Cu4SbAs in P4mm, +2% uniaxial strain along [100] by PBEsol -> lattice parameter c 5.908 Å, mass density 8.350 g cm⁻³, average nearest-neighbor distance 2.501 Å, minimum first-shell coordination distance d_min of As 2.515 Å, longest As bond length in the first coordination shell 2.757 Å, ⟨ε_⊥⟩ -0.576 %
tetragonal CsAuI3 in I4/mmm, -1.2% biaxial strain in the (100) plane by PBE -> lattice parameter c 12.36 Å, mass density 5.340 g cm⁻³, average nearest-neighbor distance 2.977 Å, minimum first-shell coordination distance d_min of I 2.615 Å, longest I bond length in the first coordination shell 2.701 Å, out-of-plane strain ε_⊥ for the (100) orientation 0.961 %; vs experiment: unstrained CsAuI3 (tetragonal distorted perovskite, I4/mmm): a = 8.284, c = 12.092 Å (powder X-ray diffraction)
Al3As2P in I-4m2, tetragonal, -1.5% uniaxial strain along [100] by PBE -> lattice parameter c 17.06 Å, mass density 3.233 g cm⁻³, average nearest-neighbor distance 2.429 Å, minimum first-shell coordination distance d_min of As 2.456 Å, longest As bond length in the first coordination shell 2.466 Å, ⟨ε_⊥⟩ 0.364 %
α-tin monoxide in P4/nmm, tetragonal by rVV10 (remark: doubtful) -> lattice parameter c 4.946 Å; vs experiment: a = 3.802, c = 4.836 Å (tetragonal)
33R-silicon carbide in R3m, rhombohedral, -3% uniaxial strain along [11-20] by r2SCAN -> lattice parameter c 83.23 Å, mass density 3.298 g cm⁻³, average nearest-neighbor distance 1.861 Å, minimum first-shell coordination distance d_min of C 1.860 Å, longest C bond length in the first coordination shell 1.890 Å, ⟨ε_⊥⟩ 0.396 %; vs experiment: unstrained SiC (33R, R3m): a = 3.08, c = 83.1 Å; unstrained SiC (phase not stated): density = 3.16 g/cm³ (ceramic, 293 K, sintered)
HfO6RuSr2 in I4/m, tetragonal, -2.4% uniaxial strain along [110] by PBE -> lattice parameter c 8.186 Å, mass density 7.062 g cm⁻³, average nearest-neighbor distance 2.121 Å, minimum first-shell coordination distance d_min of O 1.959 Å, longest O bond length in the first coordination shell 2.076 Å, ⟨ε_⊥⟩ 0.485 %
chromia (Cr2O3) in R-3c, rhombohedral, -2% biaxial strain in the (10-10) plane by r2SCAN -> lattice parameter c 13.39 Å, mass density 5.324 g cm⁻³, average nearest-neighbor distance 1.945 Å, minimum first-shell coordination distance d_min of O 1.942 Å, longest O bond length in the first coordination shell 2.014 Å, out-of-plane strain ε_⊥ for the (10-10) orientation 1.966 %; vs experiment: unstrained Cr2O3 (corundum, R-3c): a = 4.952, c = 13.599 Å, density = 5.25 g/cm³
silica (SiO2) in P6222, hexagonal, -3% biaxial strain in the (10-10) plane by PBEsol -> lattice parameter c 5.399 Å, mass density 2.474 g cm⁻³, average nearest-neighbor distance 1.606 Å, minimum first-shell coordination distance d_min of O 1.601 Å, longest O bond length in the first coordination shell 1.611 Å, out-of-plane strain ε_⊥ for the (10-10) orientation 3.091 %; vs experiment: unstrained SiO2 (β-quartz, P6222): a = 5.01, c = 5.446 Å, density = 2.533 g/cm³
Sb3ScSeTe2 in R3m, rhombohedral, -2% biaxial strain in the (10-10) plane by PBE -> lattice parameter c 38.72 Å, mass density 6.105 g cm⁻³, average nearest-neighbor distance 2.929 Å, minimum first-shell coordination distance d_min of Sb 2.844 Å, longest Sb bond length in the first coordination shell 3.298 Å, out-of-plane strain ε_⊥ for the (10-10) orientation 2.324 %
hexagonal Mg2Ni in P6222, -2.4% biaxial strain in the (10-10) plane by PBEsol -> lattice parameter c 12.74 Å, mass density 3.692 g cm⁻³, average nearest-neighbor distance 2.585 Å, minimum first-shell coordination distance d_min of Ni 2.510 Å, longest Ni bond length in the first coordination shell 2.671 Å, out-of-plane strain ε_⊥ for the (10-10) orientation 1.607 %; vs experiment: unstrained Mg2Ni (Mg2Ni type, P6222): density = 3.46 g/cm³; unstrained Mg2Ni (P6222): a = 5.205, c = 13.236 Å
NaMgAs in P4/nmm, -1% uniaxial strain along [100] by r2SCAN -> lattice parameter c 7.128 Å, mass density 2.978 g cm⁻³, average nearest-neighbor distance 2.769 Å, minimum first-shell coordination distance d_min of Mg 2.669 Å, longest Mg bond length in the first coordination shell 2.682 Å, ⟨ε_⊥⟩ 0.145 %; vs experiment: unstrained NaMgAs (P4/nmm): a = 4.422, c = 7.138 Å (diffraction)
C2HfZr in R-3m, rhombohedral, +2.4% biaxial strain in the (11-20) plane by PBEsol -> lattice parameter c 16.45 Å, mass density 9.436 g cm⁻³, average nearest-neighbor distance 2.327 Å, minimum first-shell coordination distance d_min of Zr 2.346 Å, longest Zr bond length in the first coordination shell 2.387 Å, out-of-plane strain ε_⊥ for the (11-20) orientation -1.193 %
Pd4S5Se3 in R3, rhombohedral, +2% biaxial strain in the (10-10) plane by r2SCAN -> lattice parameter c 10.64 Å, mass density 6.083 g cm⁻³, average nearest-neighbor distance 2.263 Å, minimum first-shell coordination distance d_min of S 2.029 Å, longest S bond length in the first coordination shell 2.594 Å, out-of-plane strain ε_⊥ for the (10-10) orientation -2.433 %